When AgSc2SiN4 in P-6m2, #187 (lattice parameters set to Sc2AgGeN4 values) is calculated with vdW-DF-C09, the calculated VBM–CBM gap is 0.00 eV.
We ran GW (G₀W₀@PBE) on h-BN and found that its calculated VBM–CBM gap is 4.89 eV. Measurements on it find a band gap of 6.4 eV (hexagonal, approximate).
We ran PBEsol on In3Au2Pd in P3m1, #156 (lattice parameters set to NiAu2In3 values) and found that its calculated VBM–CBM gap is 0.00 eV.
When WMoS4 in P-6m2 is calculated with PBE, the calculated VBM–CBM gap is 0.81 eV. Experimentally, WMoS4 (alloy, P63/mmc) has a band gap of 1.4 eV (photoluminescence at ambient conditions).
We ran HSE06 on K2PdC2 in P-3m1 (+2.4% uniaxial strain along [0001], other dimensions held) and found that its calculated VBM–CBM gap is 2.40 eV. When K2PdC2 (P-3m1) is measured, the optical gap is 2.55 eV (at the absorption edge's inflection point, at an unstated temperature, by diffuse reflectance, on a powder).
We ran HSE06@PBE on a sheet of BiSbS3 (+6% biaxial strain in its plane) and found that its calculated VBM–CBM gap is 0.89 eV.
When Zn4CdS5 in P3m1, #156 ((0001)-plane biaxial strain: +2%, cell clamped out of plane) is calculated with PBE, the calculated VBM–CBM gap is 1.66 eV. Measurements on Zn4CdS5 (alloy, F-43m) find a band gap of 3.25 eV (film, 190 nm, optical absorption).
We ran GW (G₀W₀@PBE) on Ge2STe in Pm, #6 and found that its calculated VBM–CBM gap is 0.53 eV.
When zinc-blende GaP in F-43m is calculated with HSE06@PBE, the calculated VBM–CBM gap is 2.26 eV. Experimentally, GaP (F-43m) has a band gap of 2.35 eV (sphalerite, 298 K).
We ran PBEsol on Sn2ZnCdO6 in R3, #146 and found that its calculated VBM–CBM gap is 1.23 eV.
When Ni3In in Pmmm, #47 is calculated with PBEsol, the calculated VBM–CBM gap is 0.00 eV. In experiments on Ni3In (P63/mmc), the band gap is 0 eV (a metal, no gap).
We ran GW (G₀W₀@PBE) on MoWS2Te2 in P3m1, #156 (uniaxial [1-100] strain of +1.6%) and found that its calculated VBM–CBM gap is 0.59 eV.